[r2SCAN] Co4GeSi [P3m1]: bulk modulus = 202 GPa
[r2SCAN+U] Cu2FeSc2RhO7 [R3m, #160]: bulk modulus = 175 GPa
[r2SCAN+rVV10] rock-salt caesium hydride: bulk modulus = 11 GPa [experiment: bulk modulus 8 GPa (powder, high-pressure X-ray diffraction)]
[r2SCAN+U] Cu3Re2O10 [R-3m]: bulk modulus = 19 GPa